Computed values

When V₅Al (No. 65) is calculated with HSE06, the formation energy from the elements is -0.17 eV atom⁻¹. When Ca₂WSe₅ (No. 5) is calculated with HISS, the theoretical min. direct gap is 1.559 eV. Experimentally, unstrained MoB (I41/amd) has a volume of 10.23 Å³/atom (diffraction). We ran HSE06 on CrB-type MoB (+1.6% biaxial strain in the (001) plane) and found that its volume is 10.4 Å3/atom. We ran rMS-RPBEl on MoN2F4 (P-1) (-1.6% uniaxial strain along [100]) and found that its magnetization M is 0.29 μB/atom. We ran PBEsol on Rb₂YScS₄ (No. 164) and found that its formation energy from the elements is -1.85 eV atom⁻¹. We ran LAK on CaHfO3 (Cmcm) and found that its theoretical min. direct gap is 4.088 eV. When unstrained CaO (NaCl structure, Fm-3m) is measured, the smallest direct gap is 6.88 eV (2 K, at X). We ran LDA on rock-salt CaO (+1.6% biaxial strain in the (111) plane) and found that its theoretical min. direct gap is 3.789 eV. We ran PET-OMat-S (machine-learned potential) on Co3PdMn4 (Im-3m) and found that its formation energy from the elements is -0.03 eV atom⁻¹. When PbTi₂SnO₆ (No. 38) (+2.4% biaxial strain in the (001) plane) is calculated with PBEsol, the frequency of the lowest Γ-point optical mode (negative values denote imaginary frequencies) is 57.11 1/cm. We ran PET-MAD-S 1.6 (machine-learned potential) on Li₃ScAs₂ (No. 164) and found that its volume is 15.9 Å3/atom. When Cd₂PbSSeTe (No. 107) is calculated with PET-MAD-S 1.6 (machine-learned potential), the bulk modulus K is 47 GPa. When YSc2AlN4 (R-3m) (at 3 GPa) is calculated with HSE06, the theoretical energy gap is 1.11 eV. When MgCd₂Zn₄O₇ (No. 8) (-1% biaxial strain in the (001) plane) is calculated with r²SCAN (remark: without LO-TO splitting), the highest optical phonon frequency at Γ is 553 1/cm. We ran r²SCAN on Sr₂CdBi₂ (No. 36) and found that its effective mass of electrons is 0.05 m_e. When ordered PtS₀.₆SeTe₀.₄ (No. 156) is calculated with r²SCAN+D3(BJ), the frequency of the lowest Γ-point optical mode (negative values denote imaginary frequencies) is 13.98 1/cm. When HfAuCuIn (No. 216) is calculated with TPSS (remark: doubtful: it includes the strain energy of another functional's geometry), the formation energy from the elements is -0.28 eV atom⁻¹. We ran MACE-MPA-0+D3(BJ) (machine-learned potential) on NaAgGa₂S₂Te₂ (No. 5) and found that its shear modulus (VRH average) is 15.40 GPa, its E_Hill is 40.37 GPa, its isotropic Poisson ratio (VRH) is 0.310, its polycrystalline longitudinal sound velocity is 3.408 km/s, its transverse sound velocity vt of the polycrystalline aggregate is 1.787 km/s and its Debye temperature (elastic) is 202.5 K. We ran LAK on Cd2SSe (I41/amd) and found that its formation energy from the elements is -0.73 eV atom⁻¹. We ran LDA on NiPtAu₂ (No. 10) and found that its electronic density of states near the Fermi level (within about 0.4 eV) is 1.220 states/eV per atom, its electron spin polarization in an energy window around EF is -27.36 % and its largest local magnetic moment (spin contribution) is 0.367 Bohr magnetons. When CuInPd (P21/m) is calculated with PBEsol, the theoretical energy gap is 0.00 eV. We ran PBEsol on MoCdInF₆ (No. 149) and found that its directional harmonic mean hole mass ⟨1/mh*⟩⁻¹ is 3.245 m_e, its shear modulus (VRH average) is 9.03 GPa, its E_Hill is 24.60 GPa, its C11 is 61.79 GPa, its C12 is 42.59 GPa and its C13 is 22.88 GPa. We ran MACE-MPA-0 (machine-learned potential) on BaGa₂As₂ (No. 166) and found that its formation energy from the elements is -0.62 eV atom⁻¹. We ran PBEsol on InGa₂BP₄ (No. 160) (-0.5% biaxial strain in the (0001) plane) (remark: without LO-TO splitting) and found that its highest optical phonon frequency at Γ is 709 1/cm. When Ru₂Al₃ (No. 139) (+2.25% shear strain between [100] and [001]) is calculated with vdW-DF-C09, the electronic density of states near the Fermi level (within about 0.2 eV) is 0.285 states/eV per atom, the energy difference ΔE with respect to the unstrained lattice is 2.594 meV/atom and the shearing stress is 2.662 GPa.